How well do first-principles methods describe MgCo6Ge6 (P6/mmm)?

### Lattice constant a
| source | value | notes |
|---|---|---|
| PBEsol | 4.993 Å | calculated |
| PBE | 5.066 Å | calculated |
| r2SCAN | 5.018 Å | calculated |
| expt. | 5.071 Å | diffraction |

### Volume
| source | value | notes |
|---|---|---|
| PBE | 13.19 Å³/atom | calculated |
| MACE-MPA-0 (machine-learned potential) | 13.19 Å³/atom | calculated |
| r2SCAN | 12.78 Å³/atom | calculated |
| PBEsol | 12.67 Å³/atom | calculated |
| PET-OMAD-S (machine-learned potential) | 12.65 Å³/atom | calculated |
| SevenNet-l3i5 (machine-learned potential) | 13.2 Å³/atom | calculated |
| PET-OMat-S (machine-learned potential) | 13.22 Å³/atom | calculated |
| SevenNet-0 (machine-learned potential) | 13.19 Å³/atom | calculated |
| expt. | 13.27 Å³/atom | diffraction |

### Lattice constant c
| source | value | notes |
|---|---|---|
| PBEsol | 7.626 Å | calculated |
| r2SCAN | 7.608 Å | calculated |
| PBE | 7.714 Å | calculated |
| expt. | 7.745 Å | diffraction |